DFT results

PBEsol predicts that a Mn-for-Co substitution in trigonal CuAgCo in P3m1 (11.1% Mn) (remark: not the ground state) has a D(E) averaged from about 0.4 eV below to about 0.4 eV above E_F of 0.777 states/eV per atom, a spin polarization P close to the Fermi level of -60.33 %, a total spin magnetic moment of the cell of 16.77 Bohr magnetons and a highest spin magnetic moment among all atomic sites of 3.480 Bohr magnetons.
PBEsol gives monoclinic Co6Ru (1 0 0) in C2/m (7.8 Å film) a workfunction of 4.54 eV.
LDA predicts that the (010) surface of Ga3Al2P5 in Cm (5.7 Å film) has a calculated band gap E_g of 0.32 eV.
RPBE predicts that CuAu-type GaInP2 has a volume per atom of 24.4 A^3/atom.
PBEsol predicts that rhombohedral ZrHfC2 (11-20) in R-3m (8.2 Å film) has an average nearest-neighbor distance of 2.241 Å, a film thickness (nucleus to nucleus) of 6.439 Å and a min. internuclear distance of 2.178 Å.
r2SCAN gives monoclinic Ti3HfN4 (0 1 0) in C2/m (7.6 Å film) a workfunction of 3.14 eV.
PBE gives hexagonal ZnMgSe2 in P63mc a static k value of 9.1.
LAK gives triclinic SiGe in P1 (remark: doubtful: it includes the strain energy of another functional's geometry) an alloy formation energy referenced to the R-3 phases of germanium and silicon of 37.20 meV/atom.
PBEsol gives the (010) surface of W4Mo in Fmmm (8.9 Å film) an E_surf of 3.50 J/m^2.
SCAN predicts that TaTiGe2Si2 in F222 has a D(E) averaged from about 0.4 eV below to about 0.4 eV above E_F of 0.281 states/eV per atom.
LDA predicts that the (1 1 0) facet of cubic tantalum carbide (TaC) in F-43m (6.7 Å film) has a CBM depth below vacuum of 4.43 eV.
PBE gives hexagonal WSiC2 (11-20) in P63mc (7.8 Å film) an E_surf of 1.90 J/m^2.
PET-OMat-S+D3(BJ) (machine-learned potential) gives HfSnS2Se2 in Pm (remark: without LO-TO splitting) a highest-frequency Γ mode without LO–TO splitting of 312 1/cm.
HSEsol predicts that ferroelectric lithium niobate in R3c has a calculated band gap E_g of 4.93 eV. As measured, it has an optical gap of 3.83 eV (optical absorption).
PBE predicts that rhombohedral Ga2SbBi (11-20) in R3m (9.0 Å film) has a calculated lowest direct band-gap energy E_dir of 0.440 eV.
PBE predicts that monoclinic gallium oxide (1 0 0) (11.9 Å film) has a CBM depth below vacuum of 4.75 eV. In the lab, the (100) surface of Ga2O3 (C2/m) shows an electron affinity of 4 eV (single crystal, (100) face, photoemission spectroscopy).
PBE predicts that a neutral Au-on-Ni antisite in NiAu in R-3m (32-atom cell) has a mean outward relaxation of the nearest neighbours around the defect of 0.066 Å and a max. displacement of host atoms of 0.084 Å.
PBE predicts that a Bi-for-Pb substitution in tetragonal Nb2PbSrO6 in P4/mmm (1 in 4) has a lattice parameter a of 4.065 Å, a length of lattice vector c of 8.177 Å, a mean distance between the dopant and its 12 nearest neighbours of 2.977 Å and a volumetric strain based on volume per atom of 0.095 %.
PBEsol gives monoclinic Ni4Co (0 0 1) in C2/m (15.7 Å film) a workfunction of 4.71 eV.
LDA predicts that ScAu3 in P63/mmc has a D(E) averaged from about 0.2 eV below to about 0.2 eV above E_F of 0.524 states/eV per atom.
r²SCAN+D3(BJ) predicts that a 2D sheet of monoclinic WSSe in Cm (1 layer) (remark: doubtful) has a CBM depth below vacuum of 3.68 eV.
PET-OMAD-S (machine-learned potential) gives the (110) surface of YInN2 in P4/mmm (9.5 Å film) an E_surf of 0.94 J/m^2.
PBE predicts that a Hg-for-Al substitution (next to 8 Al, 3 Nb and 1 Ta) in monoclinic Al6NbTa in C2/m (1 in 18) (remark: doubtful: it includes the strain energy of another functional's geometry) has an energy of substitution of 1.23 eV.
PBE gives PdPtGe in Pm (remark: doubtful: it includes the strain energy of another functional's geometry) a formation energy per atom of -0.45 eV atom⁻¹.
LDA gives a neutral O vacancy (site 4 of 4) in monoclinic LaTaO4 in P21/c (24-atom cell) a calculated largest gap near E_F of 2.885 eV and a calculated energy gap between occupied and unoccupied states of 0.463 eV.
PBE+D3(BJ) predicts that chalcopyrite copper gallium diselenide in I-42d (remark: doubtful: it includes the strain energy of another functional's geometry) has a formation energy per atom of -0.42 eV atom⁻¹. Measurements on CuGaSe2 (I-42d) find a formation enthalpy of -316.6 kJ/mol.
LAK predicts that rutile-type silica (1 0 0) (6.3 Å film) has a CBM depth below vacuum of 3.69 eV. Experiment gives SiO2 (phase not stated) an electron affinity of 0.9 eV.
PBE gives the (100) surface of PtNiSi2 in Pmn21 (3.5 Å film) a workfunction of 4.56 eV.
PBE predicts that hexagonal iron germanide (10-10) in P6/mmm (5.7 Å film) has an average nearest-neighbor distance of 2.428 Å, a film thickness (nucleus to nucleus) of 4.364 Å and a min. internuclear distance of 2.395 Å.
PBEsol predicts that the neutral Sc vacancy in hexagonal Cd3Sc in P63/mmc (24-atom cell) has a D(E) averaged from about 0.4 eV below to about 0.4 eV above E_F of 0.584 states/eV per atom.
r2SCAN predicts that a Mg-for-Zn substitution in monoclinic ZnMnS2 in Cm (1 in 8) has a total spin magnetic moment of the cell of 0.000 Bohr magnetons and a highest spin magnetic moment among all atomic sites of 4.098 Bohr magnetons.
rev-vdW-DF2 gives a 2D sheet of monoclinic SnPbO2 in P21/m (2 layers) an ionization energy of 4.50 eV.